First-principles data

* WS2 [P63/mmc], +1.5% uniaxial strain along [1-100]: PBE hole effective mass (harmonic mean over directions) 0.600 m0 [lab value: WS2 (single layer, P63/mmc): hole mass 0.4 m_e (monolayer, film, 110 K, ARPES)]
* MgZnO2 [R-3m], -2.4% biaxial strain in the (0001) plane: rigid-ion Morse (force field) energy relative to the unstrained structure 13.18 meV per atom, mean in-plane stress σ_∥ (positive = tensile) -9.860 GPa
* Mo2SbS2 [P21/m], -3% (001) biaxial strain, out-of-plane dimension fixed: PBEsol mean density of states in a window of roughly ±0.2 eV centred on E_F 0.311 states/eV per atom, energy relative to the unstrained structure 28.30 meV per atom, mean in-plane stress σ_∥ (positive = tensile) -8.552 GPa
* SrNb2O6 [P4/mmm], under biaxial strain of +1.5% in the (001) plane: r2SCAN (remark: doubtful) hole effective mass (harmonic mean over directions) 1.488 m0
* ordered Sn0.5Si0.5O2 [P21]: TPSS calculated bandgap 3.01 eV
* Ir3Ga [P63/mmc]: PBE mean density of states in a window of roughly ±0.2 eV centred on E_F 0.984 states/eV per atom
* ordered AlP0.5As0.5 [R3m]: PBE+D3(BJ) hole effective mass (harmonic mean over directions) 0.275 m0
* rutile SnO2 [P42/mnm]: PBE (remark: without LO-TO splitting) ω_max(Γ) 722 cm^-1 [lab value: highest zone-centre phonon 782 cm⁻¹ (rutile, single crystal, B2g)]
* MnWO4 [P2/c], spins ferromagnetic: HSE06 calculated bandgap 2.17 eV
* L21 Ni2ZnGe, P = 6 GPa: PET-OMat-S (machine-learned potential) lowest Γ-point phonon frequency excluding acoustic modes (imaginary reported as negative) 159.4 cm^-1
* RuCoNiGe6 [P3m1]: SevenNet-0 (machine-learned potential) (remark: without LO-TO splitting) ω_max(Γ) 226 cm^-1
* Cs2Sn2Cl3Br3 [P4mm], +0.8% uniaxial strain along [100]: HSE06@PBE calculated bandgap 1.11 eV [lab value: unstrained CsSnCl1.5Br1.5 (alloy, Pm-3m): band gap 2.26 eV (diffuse reflectance)]
* B2 RuAl [Pm-3m], +2.4% biaxial strain in the (001) plane, other dimensions held: MACE-MPA-0 (machine-learned potential) energy relative to the unstrained structure 20.87 meV per atom, mean in-plane stress σ_∥ (positive = tensile) 9.609 GPa
* CaZnO2 [R-3m]: MACE-MPA-0 (machine-learned potential) isotropic shear modulus μ (Hill approximation) 41.00 GPa, Hill Young's modulus E_H 111.7 GPa, C11 208.3 GPa, C12 112.6 GPa, C13 79.93 GPa, C33 251.0 GPa
* InGaAl2Sb4 [Cm], +1% uniaxial strain along [001]: PBEsol maximum first-shell In–neighbour separation r_max 2.812 angstrom, mean transverse strain ε_trans -0.270 %
* TiMoS4 [P-6m2], +0.75% uniaxial strain along [1-100]: LAK (remark: doubtful: the average over energy may be far from the value at the Fermi level itself, and can even change the other way) mean density of states in a window of roughly ±0.2 eV centred on E_F 0.141 states/eV per atom
* NbCo2 [P63/mmc]: PET-OMat-S (machine-learned potential) formation energy from the elements -0.15 eV/atom [lab value: NbCo2 (Fd-3m): formation enthalpy -13.7 kcal/mol (298 K)]
* double perovskite Cs2NaLaCl6: PBEsol calculated direct band gap 4.755 eV
* Lu2Si2O7 [C2/m], under biaxial strain of +1% in the (010) plane: PBEsol cell parameter a 6.813 angstrom, cell length b 8.743 angstrom, c lattice constant 4.788 angstrom, ρ 6.169 g/cm^3, mean nearest-neighbor separation 1.742 angstrom, minimum distance from Si to its nearest neighbors 1.637 angstrom [lab value: Lu2Si2O7 (C2/m): a = 6.762, b = 8.835, c = 4.711 Å (293 K, X-ray diffraction, on the paper's own axes); unstrained Lu2Si2O7 (type C (monoclinic), C2/m): density 6.02 g/cm³ (powder, 293 K, pycnometer)]
* Cd5HgS3Se3 [Cm], under biaxial strain of +1% in the (001) plane: PBE effective mass of electrons 0.05 m0
* Pb4Mg4S7Se [Cm]: PBEsol volume per atom 26.9 Å^3/atom
* KLuF4 [R-3m]: PET-MAD-S 1.6 (machine-learned potential) K_0 59 GPa
* K2MoCl3Br3 [R3m], -2.25% uniaxial strain along [0001]: PBE mean density of states in a window of roughly ±0.2 eV centred on E_F 0.611 states/eV per atom, spin polarization near the Fermi level 100 %, maximum site-projected spin moment 1.630 μ_B, energy relative to the unstrained structure 1.108 meV per atom, uniaxial normal stress (compression negative) -0.424 GPa
* TaNbSe5 [P1]: r2SCAN+D3(BJ)-ATM (remark: doubtful: the gap is so narrow that the bands may be inverted) effective mass of electrons 0.60 m0
* PbSi7C8 [P3m1]: r2SCAN formation energy from the elements -0.01 eV/atom
* RuMoP [P-62m]: PBE (remark: doubtful: it includes the strain energy of another functional's geometry) formation energy from the elements -0.22 eV/atom
* cubic double perovskite Cs2AgInI6: HSE06 calculated bandgap 0.20 eV
* AgCrSeTe [R3m], -3% biaxial strain in the (0001) plane: r2SCAN mean density of states in a window of roughly ±0.2 eV centred on E_F 0.447 states/eV per atom, Fermi velocity averaged over the Fermi surface 4.186 10⁵ m/s, spin polarization near the Fermi level 84.05 %, maximum site-projected spin moment 3.434 μ_B
* 4H-SiC [P63mc], +0.75% biaxial strain in the (0001) plane: PBE (remark: without LO-TO splitting) ω_max(Γ) 887 cm^-1 [lab value: unstrained SiC (3-layer polytype, F-43m): highest zone-centre phonon 795 cm⁻¹ (Raman)]
* wurtzite GaN [P63mc], under biaxial strain of -1.5% in the (0001) plane: vdW-DF2 calculated direct band gap 1.343 eV [lab value: unstrained GaN (hexagonal, P63mc): band gap 3.4 eV]
* BaLaFe2O6 [Fm-3m]: LDA total magnetic moment per atom 0.61 μ_B/atom
* MnTiO3 [Imma]: CHGNet 0.3.0 (machine-learned potential) (remark: not the ground state) volume per atom 10.8 Å^3/atom [lab value: MnTiO3 (R-3): volume 10.89 Å³/atom (diffraction)]